| crystal | space group | case | method | remark | result | measured |
|---|---|---|---|---|---|---|
| Li9Bi2Sb (001) surface | Immm | 14.0-Å-thick slab | optB88-vdW | - | valence band maximum below the vacuum level 4.24 eV | - |
| WMoSe2Te2 | Pm | two-dimensional structure, number of layers: 2 | PBE0@PBE | - | calculated direct band gap 2.247 eV | - |
| 2H-tungsten disulfide | - | two-dimensional structure, 1 monolayer | rev-vdW-DF2 | - | valence band maximum below the vacuum level 5.92 eV | WS2 (R3m): ionisation energy = 5.74 eV (film, 1 layer) |
| Ag2O3 | Fdd2 | neutral O vacancy (2-fold site), 30-atom cell, Ag-rich | DFT (PBEsol) | - | energy of formation 0.42 eV | - |
| TiCoGe | P-62m | - | LDA (VWN) | - | net magnetization 0.00 Bohr magnetons per atom | - |
| orthorhombic PtSi | Pnma | (010) surface, 3.6 Å film | DFT-LDA | doubtful: it includes the strain energy of another functional's geometry | specific surface energy 1.64 J m-2 | - |
| Ti3CoPt2GeSi2 | Amm2 | - | DFT (PBEsol) | doubtful: the average over energy may be far from the value at the Fermi level itself, and can even change the other way | density of electronic states g(E) within roughly 0.4 eV on either side of the Fermi level 0.727 states/eV per atom | - |
| Ge3Si4 | Cm | P(Si) (site 3 of 8), 6.25% P doping | r2SCAN meta-GGA | - | calculated max. energy gap near E_F 0.696 eV; calculated highest occupied to lowest unoccupied eigenvalue gap 0.000 eV | - |